Computed values

Pt2SSe3 [Pm, No. 6], 2D sheet, 2 layers / DFT-LDA (remark: doubtful) / ionization energy: 5.64 eV
wurtzite AlAs [P63mc], (10-10) surface, 10.4 Å film / DFT (PBEsol) / calculated energy band gap: 1.48 eV [experimental value: bulk AlAs (cubic, F-43m): band gap 2.16 eV (indirect)]
Zn2Cd2TeSe2S [P2, No. 3] / Stillinger-Weber (force field) / bulk modulus B: 62 GPa
Ga3BAs4 [P-43m], neutral As-on-B antisite, 32-atom cell, from the pure elements / r2SCAN meta-GGA (remark: doubtful: it includes the strain energy of another functional's geometry) / E_f: 0.29 eV
GeSb2S2Te2 [R3m, No. 160], 2D sheet, 1 layer / r²SCAN+rVV10 (remark: doubtful) / ionization energy: 5.76 eV
Al5GaSe3S3, 2D sheet / RPBE (remark: doubtful) / hole effective mass (harmonic mean over directions): 3.062 m0
chalcopyrite AgGaS2 [I-42d], (110) surface, 4.1 Å film / DFT (PBE) / E_surf: 0.27 J/m2
ThSc [P4/mmm, No. 123] / DFT-LDA (remark: doubtful) / density of states within about 0.4 eV of the Fermi energy: 1.282 states/eV per atom
Ti6C5N [C2/m, No. 12], (010) facet, 9.0 Å film / r2SCAN meta-GGA / density of states within about 0.2 eV of the Fermi energy: 0.391 states/eV per atom
CoIrCl6 [C2, No. 5] / DFT-LDA (remark: doubtful: it includes the strain energy of another functional's geometry) / formation energy from the elements: -0.81 eV atom⁻¹
zinc blende FeN [F-43m, No. 216], (110) facet, 10.3 Å film / RPBE (remark: doubtful) / vacuum work function: 4.62 eV
3R-MoS2 [R3m], sheet, 2 layers / PBE+D2 (remark: doubtful) / ionization energy: 5.35 eV [experimental value: MoS2 (2H monolayer, P63/mmc): ionisation energy 6.02 eV (monolayer, UPS)]